First-principles data

Crystal, Symmetry, Case, Method, Average volume per atom [Å³/atom], observed
double perovskite LiLa2RuO6, -, under uniaxial strain of +2% in the [100] direction, PET-OMat-S+D3(BJ) (machine-learned potential), 12.3, unstrained LiLa2RuO6 (P21/c): volume = 12.20 Å³/atom (diffraction)
KRb3Li4Te4, "I4mm, tetragonal", -1% biaxial strain parallel to (001), DFT-LDA, 28.9, -
Co3Pt8, "C2/m, monoclinic", -, GGA-PBEsol, 13.9, -
Au7AgCuSn3, "Imm2, orthorhombic", -, MACE-MPA-0 (machine-learned potential), 19.1, -